DFT results

Calculations on trigonal rubidium strontium cerium chloride (RbSrCeCl6) in P-31c, No. 163 with r2SCAN+U yield a V/N of 37 Å³ per atom.
Calculations on tetragonal calcium iron silver phosphide (CaFeAgP) in P4/nmm, No. 129 with r²SCAN yield a V/N of 19 Å³ per atom.
Calculations on rhombohedral La-Ni-Pt-Al compound LaNiPtAl in R3m, No. 160 with r²SCAN yield a V/N of 20 Å³ per atom.
Calculations on rhombohedral CaNb(BO3)2 in R-3, No. 148 with r²SCAN yield a V/N of 11 Å³ per atom.
With r²SCAN, we obtain for trigonal RbCd(SO4)2 in P-3, No. 147 a V/N of 15 Å³ per atom.
Calculations on monoclinic La-Mg-Ru compound LaMgRu in C2/m, No. 12 with r²SCAN yield a V/N of 23 Å³ per atom.
Calculations on tetragonal lanthanum cobalt iridium germanide (LaCoIrGe2) in I-4m2, No. 119 with r²SCAN yield a V/N of 18 Å³ per atom.
Calculations on Cs3AlGe2O7 in C2/c with r²SCAN yield a V/N of 20 Å³ per atom. When it is measured, the volume is 19.47 Å³/atom (diffraction).
Calculations on cubic cadmium manganese sulfide (Cd3MnS4) in P-43m, No. 215 with r2SCAN+rVV10 yield a V/N of 24 Å³ per atom.
Calculations on MoPd4Pt4 in I4/mmm with r²SCAN yield a V/N of 15 Å³ per atom.
Calculations on orthorhombic Mg-Zr-Cu compound Mg14ZrCu in Amm2, No. 38 with r²SCAN yield a V/N of 22 Å³ per atom.
Calculations on monoclinic Ba-Mg-In compound BaMgIn11 in C2/m, No. 12 with r²SCAN yield a V/N of 28 Å³ per atom.